Calculated properties

cubic scandium niobium nitride (Sc3NbN4) [Pm-3m] was studied in GGA-PBEsol, where its bulk modulus equals 248 GPa.

tetragonal WSeO6 [P4mm] was studied in PET-OMAD-S (machine-learned potential), where its bulk modulus equals 102 GPa.

Within MACE-MPA-0 (machine-learned potential), monoclinic B6AsSb5 [Cm] is found to have a bulk modulus of 118 GPa.

When unstrained CaSnO3 (Pnma) is measured, the bulk modulus is 166 GPa (powder, ultrasonic interferometry). cubic CaSnO3 (calcium tin oxide) [Pm-3m] (constrained to the PbSnO3 lattice) was studied in GGA-PBE, where its bulk modulus equals 120 GPa.